Computed values

| formula | space group | system | method | remark | result | measured |
|---|---|---|---|---|---|---|
| Mg2Tl | P-62m | - | r²SCAN | - | volume 23.1 A^3/atom | - |
| Ag1 Rh2 Zn3 | P4/mmm, tetragonal | neutral silver-on-zinc antisite defect (Ag_Zn) (next to 4 Ag, 4 Rh and 6 Zn), 24-atom cell | r²SCAN | - | average outward breathing displacement of the defect's nearest neighbours 0.033 Å; largest host-atom relaxation distance 0.094 Å | - |
| CdGa4Sb4S | R3m | (11-20) surface, 8.6 Å film | HSE06 | - | calculated band gap 1.47 eV | - |
| Ge6 S1 Se6 Sn2 Te1 | Imm2, orthorhombic | - | PET-OMat-S (machine-learned potential) | - | volume 24.9 A^3/atom | - |
| Au2 Cu3 | R-3m, rhombohedral | - | EAM (force field) | - | stiffness matrix element C44 26.20 GPa; Poisson's ratio νH in the Hill approximation 0.374; vL (polycrystal) 3.701 km/s; transverse sound velocity vt of the polycrystalline aggregate 1.659 km/s; Debye temperature derived from elastic moduli 226.8 K | - |
| Cs1 F2 Tl1 | C2/m, monoclinic | - | r²SCAN | - | volume 24.8 A^3/atom | - |
| orthorhombic Cu3AsS4 | - | copper-site nickel (Ni_Cu) (site 1 of 2), 1 in 12 | PBEsol | - | energy of substitution 0.06 eV | - |
| WSTe | F-43m | As substituting for S, 1 in 16 | PET-OMAD-S (machine-learned potential) | - | energy of substitution 1.67 eV | - |
| Eu1 H2 | Pnma, orthorhombic | (001) surface plane, 10.4 Å film | PBEsol+SOC | - | ionisation energy 2.14 eV | - |
| Ag1 Pd8 Zn2 | C2/m, monoclinic | - | PBEsol | - | volume 14.5 A^3/atom | - |
| Au8 In1 Sn2 | C2/m, monoclinic | - | optPBE-vdW | - | calculated band gap 0.00 eV | - |
| Ba2LaRuO6 | R-3 | - | revTPSS | - | largest on-site spin moment 0.672 μ_B | Ba2LaRuO6 (P-1): ordered moment = 1.96 μB (powder, for Ru, neutron diffraction) |
| Sr2SbBr | R-3m | (11-20) surface, 4.7 Å film | HSE12 | - | electron affinity χ 2.34 eV | - |
| As2 Ca1 Co2 | P4/nmm, tetragonal | (100) surface plane, 4.0 Å film | optPBE-vdW | - | magnetic moment 0.20 Bohr magnetons per atom | - |
| Ba1 Ca1 Pb1 Sr1 Te4 | P2/m, monoclinic | - | r²SCANh | - | ΔE_mix vs. P2/m Ba2SrCaTe4 and P2/m Pb2SrCaTe4 22.03 meV/atom | - |
| Ba2CuZn | Amm2 | (110) surface, 9.8 Å film | HSE12 | doubtful: it includes the strain energy of another functional's geometry | specific surface energy 0.42 J m-2 | - |
| Hf1 Mo4 N8 W3 | Pm, monoclinic | nitrogen-site carbon (C_N) (site 5 of 8), 12.5% C | PBEsol | - | density of states N(E) averaged over approximately EF ± 0.4 eV 0.371 states/eV per atom | - |
| Hf2 Ru1 Ta1 | P4/mmm, tetragonal | hafnium-site zirconium (Zr_Hf), 1 in 16 | mBEEF | - | density of states N(E) averaged over approximately EF ± 0.4 eV 0.845 states/eV per atom | - |
| B8 Nb3 Ta3 | P-1, triclinic | - | PET-MAD-S 1.6 (machine-learned potential) | - | transverse sound velocity vt of the polycrystalline aggregate 4.326 km/s; Debye temperature derived from elastic moduli 649.3 K | - |
| Co1 O7 P2 | C2, monoclinic | - | LDA+U | - | largest on-site spin moment 3.202 μ_B | - |
| GeS2 | I-42d | - | HSE06 | - | calculated maximum gap around the Fermi energy 3.726 eV; calculated HOMO-LUMO energy gap ΔEHL 3.726 eV | GeS2 (amorphous): optical gap = 3.07 eV |
| Hf1 S2 | R-3m, rhombohedral | - | optB88-vdW | - | volume 22.3 A^3/atom | - |
| In1 O1 Y3 | P6_3/mmc, hexagonal | oxygen-site selenium (Se_O), 1 in 6 | r²SCAN+D3(BJ)-ATM | - | density of states N(E) averaged over approximately EF ± 0.4 eV 0.805 states/eV per atom | - |
| Cu1 La1 Rh1 Zn1 | R3m, rhombohedral | - | HSE06 | - | density of states N(E) averaged over approximately EF ± 0.4 eV 0.398 states/eV per atom | - |
| Al1 Ga2 In3 N6 | R3, rhombohedral | gallium-site lead (Pb_Ga) (site 1 of 2), 1 in 4 | r²SCAN | - | a-axis lattice constant 5.899 Å; lattice parameter c 16.54 Å; doped-site bond distance d_avg, averaged over the 4 nearest neighbours 2.345 Å; change in average atomic volume 4.376 % | - |
| Ir1 Pd1 Ta10 | P-1, triclinic | - | PBEsol | - | bulk modulus 228 GPa | - |
| Sc4InGeC2 | P-6m2 | - | HSE06 | - | density of states N(E) averaged over approximately EF ± 0.4 eV 0.246 states/eV per atom | - |
| ZrTiSe4 | P2/m | Pt substituting for Ti, 1 in 4 | HSE06 | - | density of states N(E) averaged over approximately EF ± 0.4 eV 0.040 states/eV per atom | - |
| MgSc2MoO6 | R3 | neutral Sc interstitial, 40-atom cell, from the pure elements | HSE06 | doubtful: it includes the strain energy of another functional's geometry | E_form -1.35 eV | - |
| Cr4 Mo1 | I4/m, tetragonal | - | WC | - | density of states N(E) averaged over approximately EF ± 0.2 eV 0.740 states/eV per atom | - |
| In3 Ru1 Y2 | P6_3/mmc, hexagonal | (10-10) surface plane, 15.0 Å film | HSE06 | doubtful: it includes the strain energy of another functional's geometry | specific surface energy 1.08 J m-2 | - |
| cubic BAs | F-43m | (110) surface, 11.8 Å film | r²SCAN | - | specific surface energy 1.61 J m-2 | - |